Computed values

- monoclinic Gd₃InTa₁₂O₃₆ (No. 8), (0 1 0)-oriented surface: r²SCAN γ_surf 1.1 J/m^2
- tetragonal B₂CS (No. 122): r2SCAN+rVV10 bulk modulus B 222 GPa
- rhombohedral ZnInAsSe (No. 160), interstitial Pd (Pdᵢ): the study of a defect (r2SCAN+rVV10, against HSE06's band edges) formation energy of the defect with the Fermi level at mid-gap, under growth conditions that favour it 1.85 eV, interstitial E_f at EF = Eg/2 (elemental chemical potential) 1.19 eV
- La3InTe2 (Immm): r2SCAN+rVV10 heat of formation -1.4 eV per atom
- bixbyite yttrium oxide: HSE06 heat of formation -3.7 eV per atom; vs experimental value: formation enthalpy -455.4 kcal/mol (cubic, 298 K)
- tetragonal Cd₅OS₄ (No. 119), (1 0 0)-oriented surface: r2SCAN+rVV10 electron affinity χ from a semilocal functional 5.05 eV, ionisation potential from a semi-local functional 6.24 eV
- rhombohedral La₃Rh₂ (No. 148), (0001)-oriented surface: r²SCAN γ_surf 0.8 J/m^2
- monoclinic InSn₄Bi (No. 12): r2SCAN+rVV10 mass density 8.00 g/cm^3, signed distance to the hull of all other phases (positive above) 161 meV/atom, cohesive energy (E_coh) 3.03 eV per atom, Fermi-level density of states 0.49 per eV per atom
- triclinic Cs₈AgCu₁₆V₇Se₃₂ (No. 1), (0 1 0)-oriented surface: r2SCAN+rVV10 γ_surf 0.5 J/m^2
- orthorhombic MnV₂O₅ (No. 63), (0 1 1)-oriented surface: r2SCAN+U ionization potential (IP) 5.6 eV
- triclinic Cu₂₀O₈(NO₄)(AsO₄)₇ (No. 1): r2SCAN+U site magnetic moment (max.) 0.70 μB, μ_0M_s 0.00 T, energy by which FM order is favored over the best competing order -13 meV per magnetic atom
- monoclinic La₃Pd₇Ge₄ (No. 12): r²SCAN G-modulus 40 GPa, Young's modulus 107 GPa
- monoclinic ZrNi₅B₂ (No. 11): r²SCAN weighted surface energy of the Wulff shape 2.268 J/m^2, Wulff area fraction of the main facet family 17 %, Wulff shape flatness 1.04, elongation of the Wulff shape 1.04, sphericity of the Wulff shape 0.97, E_f of a 5 nm nanoparticle -0.192 eV per atom
- Ca2Nb5O9 (P4/mmm), (201) surface: r²SCAN (remark: perhaps lowered by a distortion) γ_surf 1.2 J/m^2
- tetragonal Pb₃Si (No. 115), (1 1 1)-oriented surface: r2SCAN+rVV10 (remark: perhaps lowered by a distortion) γ_surf 0.3 J/m^2
- orthorhombic ordered Hf₀.₅Ti₀.₅ (No. 63): r²SCAN bulk modulus B 109 GPa
- cubic Al₃Si (No. 221), (1 1 1)-oriented surface: RPBE N adsorption energy (RPBE) -1.18 eV
- NaLiMn2Fe4(PO4)6 (P1): r2SCAN+U site magnetic moment (max.) 4.19 μB, μ_0M_s 0.00 T, energy by which FM order is favored over the best competing order -21 meV per magnetic atom
- Sr5Al10Si14O48 (P1), (001) surface: r²SCAN γ_surf 1.3 J/m^2
- tetragonal Ba₃Er₂O₅Cl₂ (No. 139): the Hubbard-I limit (on PBEsol, with multiplets scaled to measurement) valency of the f-element ion within the Hubbard-I approximation 3, VB → f electron transfer energy in the Hubbard-I limit 6.4 eV
- triclinic LiCr(PO₄)F (No. 2): r2SCAN+U (remark: the magnetic order is undecided) total magnetic moment per atom 0.4 μB per atom
- hexagonal Ta₂CuGa₃ (No. 194), (21-30)-oriented surface: r²SCAN γ_surf 1.8 J/m^2
- cubic PdSi₆₄ (No. 215), interstitial Cl (Clᵢ): the study of a defect (r2SCAN, against HSE06's band edges) formation energy of the defect with the Fermi level at mid-gap, under growth conditions that favour it 3.36 eV, interstitial E_f at EF = Eg/2 (elemental chemical potential) 1.55 eV
- brownmillerite Sr₂In₂O₅: HSEsol average volume per atom 15 Å3/atom; vs experimental value: volume 15.46 Å³/atom (diffraction)
- cubic Ho₃TlC (No. 221), (3 1 0)-oriented surface: r2SCAN+rVV10 γ_surf 1.7 J/m^2
- monoclinic VFe₃Si₂ (No. 12): r²SCAN mass density 7.05 g/cm^3, signed distance to the hull of all other phases (positive above) 11 meV/atom, cohesive energy (E_coh) 5.00 eV per atom, Fermi-level density of states 0.12 per eV per atom
- cubic MgRh₂Sb (No. 225): r2SCAN+rVV10 calculated Eg 0.0 eV
- monoclinic rubidium tungstate (No. 12): G₀W₀@r2SCAN (with r2SCAN's spin-orbit coupling added) calculated direct bandgap Eg,dir (G0W0 with SOC) 7.56 eV, smallest vertical gap minus band gap by single-shot GW including spin-orbit effects 0.17 eV
- hexagonal TbMgAg (No. 189), neutral Ag monovacancy (VAg): r²SCAN (remark: 4f moments left out) total magnetic moment difference (cell with one vacancy minus perfect cell) 0.00 μB
- dolomite-type SrSn(BO₃)₂ (No. 148): r²SCAN bulk modulus B 118 GPa
- tetragonal HgSnAs₂ (No. 122): r2SCAN+rVV10 mass density 6.93 g/cm^3, signed distance to the hull of all other phases (positive above) 18 meV/atom, cohesive energy (E_coh) 2.62 eV per atom, Fermi-level density of states 0.01 per eV per atom
- rhombohedral Sr₆BiAl(BO₃)₆ (No. 148): r²SCAN bulk modulus B 89 GPa